Computed values

We ran PBE on the S$_{\mathrm{N}}$ defect in rock salt hafnium nitride (6.25% S-doped) and found that its density of states within about 0.4 eV of the Fermi level is 0.309 states/eV per atom. When the Li$_{\mathrm{Cu}}$ defect in theta-Al$_{2}$Cu (1/8 substitution) is calculated with AM05, the density of states within about 0.4 eV of the Fermi level is 0.340 states/eV per atom. When face-centered cubic cobalt is calculated with AM05, the density of states within about 0.4 eV of the Fermi level is 1.220 states/eV per atom, the spin polarisation near the Fermi level is -60.18 % and the largest spin moment on one atom is 1.671 μB. As measured, Co (cubic close-packed (fcc), nanocrystalline, Fm-3m) has an ordered moment of 1.8 μB (film, 21.6 nm, for Co, 300 K, SQUID magnetometry). When the Si$_{\mathrm{Al}}$ defect in yttrium dialuminide (Fd-3m, #227) (1/16 substitution) is calculated with PBEsol, the density of states within about 0.4 eV of the Fermi level is 0.484 states/eV per atom. When RhCoAl$_{2}$ (P4/mmm, #123) is calculated with r²SCAN, the density of states within about 0.4 eV of the Fermi level is 0.257 states/eV per atom, the spin polarisation near the Fermi level is 39.61 % and the largest spin moment on one atom is 0.577 μB. When the B$_{\mathrm{C}}$ defect in Si$_{2}$CGe (P3m1, #156) (1/9 substitution) is calculated with PBEsol, the density of states within about 0.4 eV of the Fermi level is 0.185 states/eV per atom. When WMo2CrN4 (P-3m1) is calculated with r²SCAN, the density of states within about 0.4 eV of the Fermi level is 0.481 states/eV per atom. We ran PBE+D3(BJ) on the neutral Sb$_{\mathrm{In}}$ defect in InSbTe$_{3}$ (P-1, #2) (30 atoms/cell) and found that its density of states within about 0.4 eV of the Fermi level is 0.339 states/eV per atom.